Calculated properties

CaMgInZn₂ (F222, No. 22)
functional: DFT-LDA
V/N: 20.7 Å^3/atom

SrAg₂Ga (R-3m, No. 166), ε_[1-100] = -0.8%, uniaxial
functional: HSE06 hybrid DFT
V/N: 24.9 Å^3/atom

LaGd₂In₃ (P4/mmm, No. 123)
functional: r2SCAN meta-GGA
V/N: 27.9 Å^3/atom

CdSbO₂F (P2₁/m, No. 11), (100)-plane biaxial strain: +0.5%
functional: r2SCAN+D3(BJ)
V/N: 15.3 Å^3/atom

Ca5S4Se (I4/mmm)
functional: DFT-LDA
V/N: 22.1 Å^3/atom

Sc₄CuRu₃ (Im-3m, No. 229)
functional: PET-OMAD-S (machine-learned potential)
V/N: 16.0 Å^3/atom

Ba2MgS2Cl2 (I4/mmm)
functional: r2SCAN+rVV10+SOC
V/N: 27.4 Å^3/atom

Pd₅Cu (P-62m, No. 189)
functional: GGA-PBEsol
V/N: 14.2 Å^3/atom

Pt₃Cd (P-6m2, No. 187)
functional: DFT-LDA
V/N: 15.4 Å^3/atom

half-Heusler TaIrGe, (110)-plane biaxial strain: +1%
functional: SCAN+rVV10
V/N: 17.5 Å^3/atom

1T-PdS₂
functional: r2SCAN+D3(BJ)
V/N: 17.4 Å^3/atom
expt.: PdS2 (Pbca): volume 18.99 Å³/atom (diffraction)

AgCNS (R3m, No. 160)
functional: rev-vdW-DF2
V/N: 22.6 Å^3/atom
expt.: AgCNS (C2/c): volume 17.71 Å³/atom (diffraction)

Al₄NP₂Bi (P-4m2, No. 115)
functional: HSE06 hybrid DFT
V/N: 19.4 Å^3/atom

BaSrZn₂O₄ (Pmn2₁, No. 31)
functional: r2SCAN meta-GGA
V/N: 14.6 Å^3/atom

Mn2RhGe (P4/mmm)
functional: r2SCAN meta-GGA
V/N: 14.2 Å^3/atom

Al4NAs3 (Pmm2)
functional: GGA-PBEsol
V/N: 18.9 Å^3/atom